First-principles data

r²SCAN predicts that cubic Pt4Al3Sn5 (space group P-43m) has a mass per unit volume of 9.897 g/cm^3, an average nearest-neighbour interatomic distance of 2.681 Å, a lattice constant a of 6.250 Å, an average bond length from Sn to its 4 closest atoms of 2.722 Å and an average bond length from Al to its 4 closest atoms of 2.681 Å.
HSE06 predicts that CsVSSe2 (space group P-1) has a formation energy per atom of -1.09 eV per atom.
r²SCAN gives rhombohedral Cu3Mn (space group R-3m) (remark: not the ground state; without LO-TO splitting) a highest-frequency Γ mode without LO–TO splitting of 269 1/cm.
rSCAN predicts that cubic MgO (space group Fm-3m) (+1.5% axial strain in the [111] direction) has a volume of 9.4 Å3/atom. Measurements on unstrained MgO (Fm-3m) find a volume of 9.34 Å³/atom (diffraction).